DFT results

r2SCAN gives Cd4S3Te (R3m) (remark: without LO-TO splitting) a highest zone-center phonon frequency of 290 cm-1. r2SCAN gives MgHfF6 (Fm-3m) (remark: without LO-TO splitting) a highest zone-center phonon frequency of 668 cm-1. MACE-MPA-0 (machine-learned potential) gives 2H-AlCuO2 (P63/mmc) (remark: without LO-TO splitting) a highest zone-center phonon frequency of 757 cm-1. Experimentally, AlCuO2 (delafossite, R-3m) has a highest zone-centre phonon of 767 cm⁻¹ (powder, Raman spectroscopy). LDA predicts that AlB2 (P6/mmm) (remark: without LO-TO splitting) has a highest zone-center phonon frequency of 1005 cm-1. Experiment gives it a highest zone-centre phonon of 980 cm⁻¹ (hexagonal AlB2-type, Raman scattering). HSE06 gives AlBaIn (I4/mmm) (remark: without LO-TO splitting) a highest zone-center phonon frequency of 206 cm-1. PET-OMat-S (machine-learned potential) predicts that CoCrNb (Imma) (P = 6 GPa) (remark: without LO-TO splitting) has a highest zone-center phonon frequency of 341 cm-1. Stillinger-Weber (force field) predicts that Cd6Se3Te4Zn (R3m) (remark: without LO-TO splitting) has a highest zone-center phonon frequency of 289 cm-1. GFN1-xTB (tight binding) gives CuPt-ordered In0.5Al0.5P (R3m) (remark: without LO-TO splitting) a highest zone-center phonon frequency of 373 cm-1. PET-OMat-S (machine-learned potential) predicts that GaMn3 (Fm-3m) (remark: without LO-TO splitting) has a highest zone-center phonon frequency of 266 cm-1. PBEsol predicts that NaAcSbH (P-6m2) (-1% uniaxial strain along [0001]) (remark: without LO-TO splitting) has a highest zone-center phonon frequency of 901 cm-1. r2SCAN gives CrMn2Ni (P4/mmm) (+0.75% uniaxial strain parallel to [100]) (remark: doubtful; without LO-TO splitting) a highest zone-center phonon frequency of 255 cm-1. HSE06+D3(BJ) predicts that AlInTe3 (C2/m) (remark: without LO-TO splitting) has a highest zone-center phonon frequency of 349 cm-1. PET-MAD-S 1.6 (machine-learned potential) predicts that As2Hg (Fmmm) (remark: without LO-TO splitting) has a highest zone-center phonon frequency of 242 cm-1. PBEsol gives V5Al (Cmmm) (remark: without LO-TO splitting) a highest zone-center phonon frequency of 390 cm-1. PBEsol gives ordered Mg0.5Cd1.5SnO4 (R-3m) (remark: without LO-TO splitting) a highest zone-center phonon frequency of 659 cm-1. PBEsol predicts that ordered MgAs0.5P3.5 (P1) (-1% biaxial strain parallel to (001)) (remark: without LO-TO splitting) has a highest zone-center phonon frequency of 474 cm-1. PET-OMat-S (machine-learned potential) predicts that Al2CoNi (P4/mmm) (in the CoNiZn2 lattice) (remark: without LO-TO splitting) has a highest zone-center phonon frequency of 322 cm-1. r2SCAN gives Si5Sn (I-4m2) (+3.6% uniaxial strain parallel to [110]) (remark: without LO-TO splitting) a highest zone-center phonon frequency of 472 cm-1. r2SCAN+D3(BJ) predicts that InSbSSe2 (P3m1) (+3% shear strain between [11-20] and [1-100]) (remark: without LO-TO splitting) has a highest zone-center phonon frequency of 235 cm-1. r2SCAN+rVV10 predicts that Br6MoNa2 (R-3) (remark: without LO-TO splitting) has a highest zone-center phonon frequency of 225 cm-1. LDA predicts that Cu2MgSe2 (P-3m1) (remark: without LO-TO splitting) has a highest zone-center phonon frequency of 246 cm-1. PBEsol gives Mg2PdPtSi4Sr2 (C222) (+1.5% biaxial strain parallel to (100)) (remark: without LO-TO splitting) a highest zone-center phonon frequency of 382 cm-1. r2SCAN gives InV2W (P4/mmm) (remark: without LO-TO splitting) a highest zone-center phonon frequency of 278 cm-1. PBEsol gives K4InI3Br2 (C2/m) (+3% uniaxial strain along [010], other dimensions held) (remark: without LO-TO splitting) a highest zone-center phonon frequency of 124 cm-1.